Calculated properties

PBE+D3(BJ) gives trigonal PdTeSe [P3m1, no. 156] a volume per atom of 21 A^3/atom.
PBE+D3(BJ) predicts that hexagonal molybdenum rhenium sulfide MoReS₄ [P-6m2, no. 187] (at 1 GPa) has a volume per atom of 17 A^3/atom.
PBE predicts that W3MoO12 [Pmm2] (-1.6% biaxial strain in the (001) plane) has a volume per atom of 14 A^3/atom.
PBEsol gives wurtzite CdS [P6₃mc, no. 186] (-1.2% biaxial strain in the (0001) plane) a volume per atom of 24 A^3/atom. In experiments on unstrained CdS (P63mc), the volume is 25.12 Å³/atom (diffraction).